Simulation summary

* HfTiTaB₆ (P6₃/mmc): DFT (r2SCAN) net spin moment 0.00 μ_B/atom
* AgPtF₆ (P1̄): DFT (r2SCAN) net spin moment 0.12 μ_B/atom
* MgZnTi₂O₆ (R3), compare: mixture: RPBE RPBE band gap 3.27 eV
* BaCd₂As₂ (I4/mmm): hybrid DFT (HSE06) calculated smallest valence-to-conduction band separation at the same k-point 0.64 eV, theoretical density 6.39 g/cc, energy relative to the most stable decomposition products 71 meV/atom [experiment: BaCd2As2 (P-3m1): band gap 0.73 eV (powder, photoluminescence)]